DFT results

r²SCAN+U gives ilmenite-type MnGeO3 (space group R-3) a volume of 10.5 Å³/atom. As measured, MnGeO3 (Pbca) has a volume of 12.07 Å³/atom (diffraction).
r²SCAN predicts that Nb12CuAl3 (space group Pmmm) has a volume of 17.2 Å³/atom.
r²SCAN+rVV10 predicts that BaMgOSr₂ (space group P4/mmm, #123) has a volume of 31.1 Å³/atom.
r²SCAN gives GaMg₄Pd₅ (space group P4/mmm, #123) a volume of 15.5 Å³/atom.
r²SCAN+rVV10 predicts that NpPaRb₂Te₄ (space group P2/m, #10) has a volume of 38.0 Å³/atom.
r²SCAN predicts that GaLa₂Zn₂ (space group Cmmm, #65) has a volume of 24.0 Å³/atom.
r²SCAN predicts that Ba₂CuHgO₅Tl (space group I4mm, #107) has a volume of 17.6 Å³/atom.
r²SCAN predicts that Y5ScMg6 (space group Cmmm) has a volume of 27.0 Å³/atom.